First-principles data

r2SCAN+rVV10 gives lanthanum diarsenide in P21/c, No. 14 a cell volume per atom of 25.1 Å^3/atom. When LaAs2 (Cc) is measured, the volume is 24.90 Å³/atom (295 K, diffraction).
DFT (r2SCAN) predicts that Y2Rh12As7 in P-3, No. 147 has a principal EFG component Vzz at the Y site of 0.14 ×10²¹ V/m² and an electric field gradient asymmetry η at the yttrium nucleus of 0.00.